Within optB86b-vdW, an isolated sheet of YCl3 (yttrium chloride) (space group C2/m, monoclinic) (2-layer) is found to have an IP of 8.37 eV.
Within PBE0@PBE, an isolated sheet of ordered GaTe0.5Se0.5 (space group P3m1, trigonal) (3-layer) (remark: doubtful) is found to have an IP of 6.00 eV.
When bulk SbO2 (phase not stated) is measured, the optical gap is 2.95 eV (UV spectroscopy). Within rSCAN, the (0 0 1) face of clinocervantite (antimony tetroxide) (t_film = 9.1 Å) is found to have a computed bandgap of 0.00 eV.
Within r²SCAN, B_C (next to 6 Ta) in Ta3TiC4 (space group Pm-3m, cubic) (site fraction 1/16) is found to have a DOS near E_F (about ±0.4 eV) of 0.287 states/eV per atom.
Within PBEsol, Al_Sn (next to 6 Se) in a sheet of ordered SnSe1.5S0.5 (site fraction 1/12) is found to have a work function φ of 6.30 eV.
Experiment gives SnSb (Fm-3m) a volume of 28.79 Å³/atom (diffraction). Within PET-OMAD-S (machine-learned potential), SnSb (tin antimonide) (space group Immm, orthorhombic) is found to have a volume per atom of 28.1 Å³ per atom.
The (1 1 1) face of cubic potassium hexabromoplatinate(IV) (t_film = 18.3 Å) was studied in SCAN, where its E_vac − E_CBM equals 4.95 eV.
V2CrTa3C6 (space group P-6, hexagonal) was studied in r2SCAN+rVV10, where its DOS near E_F (about ±0.4 eV) equals 0.471 states/eV per atom and its ΔH_mix relative to VTaC2 (P-6) and CrTaC2 (P-6) equals -25.14 meV/atom.
IrNi2Au (space group Pmmm, orthorhombic) was studied in LDA, where its DOS near E_F (about ±0.2 eV) equals 1.628 states/eV per atom, its average Fermi velocity equals 1.883 10⁵ m/s and its max. atomic spin moment m_s equals 0.000 μB.
As measured, Au (fcc, Fm-3m) has a mean surface energy of 1.4 J/m². Within EAM (force field), the (0 0 1) face of Au (gold) (space group I4/mmm, tetragonal) (t_film = 8.6 Å) is found to have a surface energy of 1.61 J m-2.
Within PBE+D3(BJ), ordered Sb2S0.5Te2.5 (space group P1, triclinic) is found to have an a-axis length of 4.208 angstrom, a unit cell dimension b of 7.278 angstrom and a c-axis length of 10.19 angstrom.
Within LDA, a (11-20)-oriented PbSnSeTe surface (space group R3m, rhombohedral) (t_film = 8.9 Å) is found to have a computed minimum direct band gap of 0.905 eV.
An isolated sheet of alpha-gallium germanium telluride (1 layer thick) was studied in LDA, where its E_vac − E_CBM equals 4.16 eV.
ordered PtSSe0.5Te0.5 (space group P3m1, trigonal) was studied in optB88-vdW (remark: doubtful: it includes the strain energy of another functional's geometry), where its formation energy per atom equals -0.35 eV atom⁻¹.
Within r²SCAN, Ga_Ge in a sheet of ordered Sn0.5Ge0.5SSe (25% Ga doping) is found to have a computed largest E_g near the Fermi energy of 0.744 eV and a computed energy gap between occupied and unoccupied states of 0.000 eV.
VNbC2 (space group P-6, hexagonal) was studied in LDA, where its DOS near E_F (about ±0.4 eV) equals 0.535 states/eV per atom.
Within PBEsol, a (0 0 1)-oriented B20 manganese monosilicide surface (space group P2_13, cubic) (t_film = 6.8 Å) is found to have a work function φ of 4.35 eV.
a (11-20)-oriented La3ScGe3 surface (space group P-6m2, hexagonal) (t_film = 11.7 Å) was studied in vdW-DF2, where its work function φ equals 2.78 eV.
As measured, bulk CdCl2 (R-3m) has a band gap of 6.4 eV (single crystal, near-normal-incidence reflectance). Within rSCAN, an isolated sheet of CdCl2 (cadmium chloride) (space group R-3m, rhombohedral) (3-layer) is found to have a computed minimum direct band gap of 4.254 eV.
Within r²SCAN, a neutral S interstitial in ZnS (space group Cm) (30-atom cell) is found to have a largest displacement magnitude among host-lattice atoms of 1.218 angstrom.
Within HSE06@PBE, an isolated sheet of MoSeTe (space group P-3m1, trigonal) (4-layer) is found to have a computed minimum direct band gap of 1.742 eV.
Within PBE, the (11-20) surface of NaBiSSe (space group R3m) (4.1 Å film) (remark: doubtful: it includes the strain energy of another functional's geometry) is found to have a surface energy of 0.23 J m-2.
ScCdSn (space group P-62m, hexagonal) was studied in PBEsol, where its formation energy per atom equals -0.36 eV atom⁻¹.
Experiment gives ZrO2 (phase not stated) a band gap of 5.8 eV (gate oxide). Within PBEsol, Cl_O in anatase-type zirconia (site fraction 1/20) is found to have a computed largest E_g near the Fermi energy of 3.769 eV and a computed energy gap between occupied and unoccupied states of 0.000 eV.